DFT-PBE run on cubic perovskite PbSnO₃ in Pm3̄m finished: lattice constant a = 4.130 Å
LAK run on Bi1 O6 Pb2 Ta1 in Pmm2 (remark: doubtful: it includes the strain energy of another functional's geometry) finished: heat of formation = -2.01 eV/atom
DFT-r2SCAN run on Hg3 Se2 Sn1 Te2 in Pm (remark: doubtful: it includes the strain energy of another functional's geometry) finished: heat of formation = -0.16 eV/atom
DFT-HSE06 run on ordered Cd₀.₅Zn₀.₅O in P4mm finished: theoretical band-gap energy = 0.00 eV
DFT-PBE run on cubic perovskite CsHgCl₃, -1.5% uniaxial strain parallel to [110] finished: ρ = 4.654 g/cm^3, average nearest-neighbor distance = 2.908 Å, minimum distance from Hg to its nearest neighbors = 2.689 Å, maximum first-shell Hg–neighbour separation r_max = 2.714 Å, ⟨ε⊥⟩ = 0.564 %
DFT-PBEsol run on Co1 Ni1 Si1 in F4̄3m, cell parameters taken from PtNiSi finished: density of electronic states g(E) within roughly 0.2 eV on either side of the Fermi level = 1.812 states/eV per atom, ⟨vF⟩ = 1.739 10⁵ m/s, spin polarization ratio near the Fermi energy = -71.40 %, maximum spin magnetic moment on a single atom = 1.563 μ_B
DFT-PBEsol run on ordered Cd₀.₅Hg₀.₅S in Pmn2₁ finished: V/N = 25.2 Å³ per atom
HSE06@PBE run on Hf1 O4 Si1 in Pmc2₁ finished: theoretical Eg (direct) = 6.705 eV
DFT-PBE run on Ge1 Ni1 Pd1 Si1 in Pmn2₁, applied [100]–[010] shear of +0.75% finished: average nearest-neighbor distance = 2.391 Å, minimum distance from Si to its nearest neighbors = 2.352 Å, maximum first-shell Si–neighbour separation r_max = 2.835 Å
r2SCAN+rVV10 run on WMoSe2Te2 in P3m1, -1.5% biaxial strain in the (0001) plane (remark: doubtful: the k-points may have missed a band edge, or a crossing of bands) finished: CBM effective mass = 0.44 m₀
DFT-HSE06 run on Mo1 S1 Se1 in P3̄m1 finished: theoretical Eg (direct) = 2.140 eV
rev-vdW-DF2 run on C2 Ge1 Pb1 in P6̄m2 (remark: doubtful) finished: c lattice constant = 6.728 Å
DFT-PBE run on PtCoO₂ delafossite finished: heat of formation = -0.86 eV/atom
DFT (LDA) run on V2SSe3 in P3m1 (remark: doubtful: it includes the strain energy of another functional's geometry) finished: heat of formation = -0.81 eV/atom
DFT-r2SCAN run on Al1 As3 Ga2 in Imm2, under biaxial strain of -0.75% in the (001) plane finished: V/N = 22.6 Å³ per atom
AM05 run on ordered Hg₀.₅Zn₀.₅PtF₆ in P1̄ finished: theoretical Eg (direct) = 1.635 eV
DFT-PBE run on LiBiTi2O6 in R3, +3% biaxial strain in the (0001) plane, other dimensions held (remark: doubtful) finished: hole effective mass mh* harmonically averaged over directions = 2.571 m₀
DFT (LDA) run on B1 Fe1 Pt1 in Ima2, cell parameters taken from FeNiB finished: net spin moment = 0.46 Bohr magnetons per atom
SevenNet-l3i5 (machine-learned potential) run on In3P2As in P3m1, -0.5% biaxial strain in the (0001) plane finished: ΔE vs. the undeformed cell = 0.489 meV per atom, average of the two in-plane principal stresses (tension taken as positive) = -0.583 GPa
PET-OMAD-S (machine-learned potential) run on Cu2 S4 Ti1 Zn1 in I4̄2m finished: heat of formation = -0.77 eV/atom
DFT-PBEsol run on La2RuAlO6 in P4/mmm, at 4 GPa (remark: doubtful) finished: net spin moment = 0.05 Bohr magnetons per atom
RPBE run on C4 Pb1 Si3 in Pmm2 (remark: doubtful: it includes the strain energy of another functional's geometry) finished: heat of formation = 0.28 eV/atom
DFT-r2SCAN run on B1 In1 N6 Sc4 in P3m1 finished: V/N = 13.4 Å³ per atom
DFT-PBEsol run on Bi1 Li2 O6 Sb1 in R3 (remark: doubtful) finished: hole effective mass mh* harmonically averaged over directions = 3.425 m₀
DFT-PBEsol run on C2 Si1 Ti1 in P6₃mc finished: CBM effective mass = 0.65 m₀
MACE-MPA-0 (machine-learned potential) run on C3 Hf2 Zr1 in C2/m finished: V/N = 12.8 Å³ per atom
DFT-PBE run on B2 LaMg in Pm3̄m, under biaxial strain of +1% in the (110) plane finished: ρ = 4.280 g/cm^3, average nearest-neighbor distance = 3.435 Å, minimum distance from Mg to its nearest neighbors = 3.435 Å, maximum first-shell Mg–neighbour separation r_max = 3.468 Å, out-of-plane strain ε⊥ for the (110) orientation = -0.443 %
PET-OMAD-S (machine-learned potential) run on As1 Ca1 O6 V1 in Cm finished: V/N = 14.6 Å³ per atom
MACE-MPA-0 (machine-learned potential) run on HfTiGe2O8 in Pm (remark: doubtful) finished: V/N = 17.3 Å³ per atom
GW (G₀W₀@PBE) run on MoSeTe in P-6m2, +2% biaxial strain in the (0001) plane finished: theoretical band-gap energy = 0.72 eV
DFT-r2SCAN run on S8 Ta1 W1 in P422 finished: V/N = 18.5 Å³ per atom
DFT (LDA) run on L12 TaIr₃ finished: V/N = 14.3 Å³ per atom; vs lab value: volume = 14.70 Å³/atom (diffraction)